## hexagonal SnC (No. 186), shear strain of +1.5% between the [1-100] and [11-20] directions
DFT (PBEsol) results
hole conductivity effective mass (directional harmonic mean): 0.203 mₑ
elastic strain energy: 0.985 meV per atom
shear component of the stress tensor: 1.317 GPa

## rhombohedral In<sub>2</sub>Ga<sub>2</sub>P<sub>3</sub>As (No. 160), uniaxially strained by -3% along [0001]
DFT (PBEsol) results
cell volume per atom: 23.0 Å3/atom

## monoclinic HfTiO<sub>4</sub> (No. 7)
DFT (PBEsol) results
distance from hafnium to the closest atom in its first coordination shell: 2.050 Å
longest Hf–X distance (X = first-shell neighbor): 2.229 Å

## hexagonal AlBN<sub>2</sub> (No. 187)
rev-vdW-DF2 results
cell volume per atom: 13.3 Å3/atom

## CdHgS2 (R3m)
HSE06@PBE results
theoretical E<sub>g</sub> (direct): 0.968 eV

## bcc Fe (No. 229), (001) biaxial strain, ε = +2%
DFT (LDA) results
net magnetization: 2.08 Bohr magnetons per atom
expt.: unstrained Fe (bcc, Im-3m): saturation moment per atom = 2.2 μB (0 K)

## Ta3NbC4 (Cmmm)
r2SCAN+rVV10 results
remark: doubtful: it includes the strain energy of another functional's geometry
formation energy per atom: -0.73 eV/atom

## trigonal VWS3Se (P3m1), +2% uniaxial strain along [11-20]
PBE+D3(BJ) results
cell volume per atom: 17.9 Å3/atom

## tetragonal LuTaO<sub>4</sub> (No. 115)
DFT (PBE) results
remark: without LO-TO splitting
ω<sub>max</sub>(Γ): 649 1/cm

## γ-CuBr, uniaxially strained by +2% along [111]
DFT (PBEsol) results
remark: without LO-TO splitting
ω<sub>max</sub>(Γ): 146 1/cm
expt.: unstrained CuBr (F-43m): highest zone-centre phonon = 138 cm⁻¹ (single crystal, 80 K, Raman)

## Ga5PAs2Sb2 (Cm)
MACE-MPA-0 (machine-learned potential) results
formation energy per atom: -0.27 eV/atom

## orthorhombic Ti<sub>2</sub>Pt<sub>2</sub>GeSi (No. 31), uniaxially strained by +0.5% along [010]
MACE-MPA-0 (machine-learned potential) results
cell volume per atom: 15.5 Å3/atom